First-principles data

## Ba4Mn3O9 (space group P-6m2)
r2SCAN+U results
net magnetization: 0.00 μ_B/atom

## pyrochlore Mn2Sb2O7
r2SCAN results
calculated density: 5.91 g/cc
energy relative to competing phases: 83 meV atom⁻¹
cohesive energy per atom: 4.54 eV/atom

## Ba3Ge15Si8 (space group R3c)
r2SCAN results
calculated density: 4.77 g/cc
energy relative to competing phases: 115 meV atom⁻¹
cohesive energy per atom: 4.01 eV/atom
total DOS at the Fermi energy: 0.58 per eV per atom

## AgCrP2S6 (space group P2/c)
r2SCAN+rVV10 results
calculated smallest valence-to-conduction band separation at the same k-point: 1.59 eV
experimental value: optical gap = 1.32 eV (300 K, absorption onset from transmission and reflection)

## K2S (space group P6_3/mmc)
r2SCAN+rVV10 results
calculated density: 2.21 g/cc
energy relative to competing phases: 41 meV atom⁻¹
cohesive energy per atom: 2.87 eV/atom
experimental value: K2S (Fm-3m): cohesive energy = 2.89 eV per atom (heats of formation); K2S (fluorite, Fm-3m): density = 1.8 g/cm³ (X-ray)

## CsZnBrCl3 (space group P1)
r2SCAN results
calculated density: 3.02 g/cc
energy relative to competing phases: 34 meV atom⁻¹
cohesive energy per atom: 2.68 eV/atom

## HoMo6S8 (space group R-3)
r2SCAN results
remark: 4f moments left out
net magnetization: 0.00 μ_B/atom

## YScSe3 (space group Fddd)
r2SCAN+rVV10 results
E_form: -2.08 eV/atom